Computed values

Experiment gives undoped MgTe (F-43m) a band gap of 3.5 eV (quoted in the Experimental column of Table 1).
Q: What does r2SCAN give for Se at the Te position in magnesium telluride (MgTe) [F-43m] (substitution level 1/16)?
A: The calculated widest gap in the density of states around EF is 2.906 eV and the calculated E_LUMO − E_HOMO is 2.906 eV.

Q: What does r2SCAN give for GeC3Si4O16 [C2]?
A: The electron band mass is 0.69 mₑ.

Task: estimate the WC result for a ZnSiPAs(11-20) slab [R3m] (film 7.7 angstroms in thickness).
Answer: IP 5.19 eV

Q: What does r²SCAN+rVV10 give for MoW2Ge2Si4 [Fmm2]?
A: The electronic DOS in a window of about ±0.2 eV centered on the Fermi energy is 0.075 states/eV per atom.

Task: estimate the AM05 result for a neutral Al-on-Ga antisite defect in AlGaSb2 [R3m] (pure-element reservoirs, 28-atom supercell) (remark: doubtful: it includes the strain energy of another functional's geometry).
Answer: formation energy E_f 0.09 eV

Q: What does PET-OMAD-S (machine-learned potential) give for TiHfN2 [P4/nmm]?
A: The bulk modulus is 247 GPa.

Task: estimate the PET-OMAD-S (machine-learned potential) result for Sn2CuAu [P-3m1].
Answer: V/N 20.3 Å3/atom

Q: What does PET-MAD-S 1.6 (machine-learned potential) give for a 2D slab of Sn3Te4Se2 (remark: doubtful: the cell and its end members may not have kept one structure)?
A: The ΔE_mix vs. isostructural 2D SnTe2 and 2D SnSe2 is 9.002 meV/atom.